[PBE] L12 NbRh3: theoretical density = 11.33 g cm⁻³, mean NN distance = 2.751 angstrom, a = 3.890 angstrom, average distance from the Rh site to its 12 nearest neighbors = 2.751 angstrom; vs measured: a = 3.857 Å (diffraction)